DFT results

We ran r2SCAN meta-GGA on monoclinic CaBeCO$_2$F$_4$ (C2) and found that its volume is 14.2 Å³/atom.
When triclinic Li$_2$VO$_3$ (P-1) is calculated with r2SCAN+U, the volume is 8.6 Å³/atom.
We ran r2SCAN meta-GGA on tetragonal V$_2$H (divanadium hydride) (P-4m2) and found that its volume is 9.7 Å³/atom.
We ran r2SCAN+rVV10 on Rb2PdI5Br (I4mm) and found that its volume is 37.1 Å³/atom.
When rhombohedral Li$_2$TiV$_3$O$_8$ (R-3m) is calculated with r2SCAN meta-GGA, the volume is 10.1 Å³/atom.
We ran r2SCAN+U on Pb4Fe3O8Br (P4/mmm) and found that its volume is 15.1 Å³/atom.
When Ra2BaAg3P3 (P-62m) is calculated with r2SCAN+rVV10, the volume is 26.8 Å³/atom.
We ran r2SCAN meta-GGA on tetragonal Ac$_2$O$_2$Te (I4/mmm) and found that its volume is 24.7 Å³/atom.
We ran r2SCAN meta-GGA on K2MgC4 (I-42d) and found that its volume is 20.8 Å³/atom.
When cubic LiHfOsBi (F-43m) is calculated with DFT (PBE), the volume is 17.8 Å³/atom.
We ran r2SCAN meta-GGA on cubic Li$_4$Al$_3$Hf$_3$O$_{12}$Cl (P-43n) and found that its volume is 15.6 Å³/atom.
We ran r2SCAN meta-GGA on KLaIrH5 (P4/nmm) and found that its volume is 14.7 Å³/atom.
We ran r2SCAN meta-GGA on monoclinic FeSbTe (P2$_1$/c) (no spin) and found that its volume is 20.4 Å³/atom.
When cubic KNaMg$_2$F$_6$ (Fm-3m) is calculated with DFT (PBE), the volume is 12.9 Å³/atom.
When orthorhombic NiTaTe$_2$ (Pmna) is calculated with DFT (PBE), the volume is 24.6 Å³/atom.
We ran r2SCAN+rVV10 on rhombohedral YBiTe$_3$ (R-3m) and found that its volume is 35.0 Å³/atom.
We ran r2SCAN+rVV10 on CsSrInSe3 (Cmcm) and found that its volume is 34.8 Å³/atom.
We ran r2SCAN meta-GGA on GdCuAu (Pnma) and found that its volume is 19.9 Å³/atom.
When trigonal NiPd$_2$F$_6$ (P-31m) is calculated with r2SCAN+U, the volume is 12.5 Å³/atom.
We ran DFT (PBE) on Mg2Ga (P-62c) and found that its volume is 20.3 Å³/atom. In experiments on Mg2Ga (P-62c), the volume is 20.15 Å³/atom (diffraction).
We ran DFT (PBE) on tetragonal La$_2$Mn$_2$O$_3$Se$_2$ (I4/mmm) and found that its volume is 18.1 Å³/atom.
When sp-beryllium phosphorus nitride is calculated with r2SCAN meta-GGA, the volume is 7.6 Å³/atom.
We ran DFT (PBE) on CeRe4P2 (Cmmm) and found that its volume is 16.2 Å³/atom.
We ran r2SCAN+rVV10 on monoclinic NaGe (sodium monogermanide) (C2/c) and found that its volume is 23.8 Å³/atom.